Computed values

- WAs2 in P63/mmc: MACE-MPA-0 (machine-learned potential) (remark: doubtful: it relaxed to a cell whose proportions differ from the given one's by over 8%) elastic stiffness coefficient c44 12.42 GPa, Poisson's ratio (Hill) 0.369, longitudinal wave speed cL in a polycrystal 4.093 km/s, transverse sound velocity vt of the polycrystalline aggregate 1.864 km/s, θD from elastic constants 235.0 K
- NbRh in P2/m: HISS DOS within ~0.2 eV of EF 0.721 states/eV per atom
- Sr2Al2O5 in C2/m: PBEsol static dielectric constant 13
- NbRu2Cu in P4/mmm: HISS (remark: without LO-TO splitting) highest phonon wavenumber at q = 0 (without LO–TO splitting) 258 cm⁻¹
- Zn3Al2Se6 in R3: r2SCAN+D4 me* 0.17 m_0
- Ga4AlN4As in R3m: PBEsol lowest Γ-point phonon frequency excluding acoustic modes (imaginary reported as negative) 40.70 cm⁻¹
- ordered Ta2.5Nb0.5Rh in P-4m2: PBEsol lowest Γ-point phonon frequency excluding acoustic modes (imaginary reported as negative) 88.20 cm⁻¹, 300 K lattice-scattering resistivity in the basal plane 29.30 uOhm cm, 300 K lattice-scattering resistivity along c 28.95 uOhm cm, electron-phonon mass enhancement parameter λ 0.338, average distance an electron travels between collisions at 300 K 5.995 nm
- CaPb2MoO6 in C2/m: PET-OMat-S (machine-learned potential) (remark: without LO-TO splitting) highest phonon wavenumber at q = 0 (without LO–TO splitting) 719 cm⁻¹
- Cs2AgAuTiS4 in C222, at 0.5 GPa: WC calculated Eg (direct) 1.835 eV
- TiGaSi in Cmcm: r2SCAN+SOC volume 15 Å3/atom
- In3P2As in I-4m2: PBEsol on HSE06 bands+SOC spherically averaged electron mobility μn (300 K) 6260 cm²/(V s), μn (⊥ c, T = 300 K) 6342 cm²/(V s), mobility of electrons parallel to the c axis at T = 300 K 6095 cm²/(V s), one-third of the trace of the hole mobility tensor at 300 K 216.4 cm²/(V s), hole mobility in the ab plane at 300 K 223.9 cm²/(V s), c-axis hole mobility at 300 K 201.6 cm²/(V s)
- Ba3MgCd2O6 in C2: r2SCAN ΔHf -2.3 eV/atom
- Sc4Ti2MgZnN2 in I4/mmm: r2SCAN lowest Γ-point phonon frequency excluding acoustic modes (imaginary reported as negative) 61.41 cm⁻¹
- RbLi2F3 in I4/mmm: LDA calculated Eg (direct) 7.197 eV
- Ir6Zn3ZrAl2 in Immm: HISS calculated band gap 0.0 eV
- RuSe2 in C2/m: r2SCAN+D3(BJ) volume 20 Å3/atom; vs experiment: RuSe2 (Pa-3): volume 17.42 Å³/atom (diffraction)
- Pb3Si2 in R-3m: TM (remark: doubtful: it includes the strain energy of another functional's geometry) ΔHf 0.5 eV/atom
- ZrHgS2 in R-3m: AM05 ΔHf -1.1 eV/atom
- Ta3Mo5 in Im-3m: mBEEF DOS within ~0.2 eV of EF 0.474 states/eV per atom
- InGa2AlPN3 in Pmm2: PBEsol calculated band gap 0.0 eV
- Ni3InSn2 in P6/mmm: LDA DOS within ~0.2 eV of EF 0.374 states/eV per atom
- Ag2In in Cmcm, +0.75% biaxial strain in the (001) plane: SevenNet-0 (machine-learned potential) strain-induced change in total energy 0.454 meV/atom, ⟨σ∥⟩ (tension positive) 0.470 GPa
- ZnCN2 in I-42d, -1% uniaxial strain along [110]: PBEsol strain-induced change in total energy 0.222 meV/atom, σ (uniaxial, tension positive) -0.543 GPa
- VPb2I6 in C2/m: LDA lowest Γ-point phonon frequency excluding acoustic modes (imaginary reported as negative) 14.46 cm⁻¹